MACE-MPA-0 (machine-learned potential) predicts that In3GaN3Sb (Pmm2) has a volume of 18 Å³/atom. DFT (PBEsol) predicts that PdAuAgBi (R-3m) (at 20 GPa) has a volume of 17 Å³/atom. DFT (r2SCAN) predicts that Ti2SnO6 (C2) (-1% biaxial strain in the (001) plane) has an energy relative to the unstrained cell of 0.689 meV/atom and a mean in-plane stress, positive in tension of -0.251 GPa. DFT (PBEsol) predicts that RuAl3 (Cmmm) (on the lattice of AgAl3) has a mean distance to the nearest neighbour of 2.842 Å and a mean distance from the Ru site to its 12 nearest neighbours of 2.847 Å. PBE+D3(BJ) gives W4S5Se3 (Cm) (Cm order with 55% unlike pairs) an energy relative to the Cm order with 45% unlike pairs of -0.279 meV/atom. DFT (r2SCAN) gives AlLuTa2O8 (P2) a density of 8.449 g/cm³, a mean distance to the nearest neighbour of 1.936 Å, a lattice constant a of 4.747 Å, a lattice constant b of 5.648 Å, a lattice constant c of 5.072 Å and a β of the conventional cell of 90.95 °. PET-OMat-S (machine-learned potential) predicts that IrCu (P4/mmm) has a bulk modulus of 217 GPa. HSE06@PBE predicts that Ga3AlO6 (Cm) has a theoretical band gap of 4.5 eV. In experiments on Al0.5Ga1.5O3 (alloy, monoclinic beta, C2/m), the band gap is 5.15 eV (film, XPS energy loss onset). PBE+D3(BJ) gives Ga4TeSe3 (P3m1) (at 2 GPa) a mean electron mass of 0.31 m_e. DFT (r2SCAN) gives CSi13 (R3) a density of 2.436 g/cm³, a mean distance to the nearest neighbour of 2.195 Å, a lattice constant a of 9.864 Å, a lattice constant c of 9.153 Å and a mean distance from the C site to its 4 nearest neighbours of 1.958 Å. DFT (PBEsol) predicts that RhAl5 (Amm2) (+3% uniaxial strain along [010]) has a lattice constant a of 4.406 Å, a lattice constant b of 3.052 Å, a lattice constant c of 13.70 Å, a density of 4.287 g/cm³, a mean distance to the nearest neighbour of 2.659 Å and a shortest distance from Al to its first shell of neighbours of 2.604 Å. DFT (PBE) gives Hf3Zr5Si8 (Pm) a mean distance from the Zr site to its 7 nearest neighbours of 2.783 Å.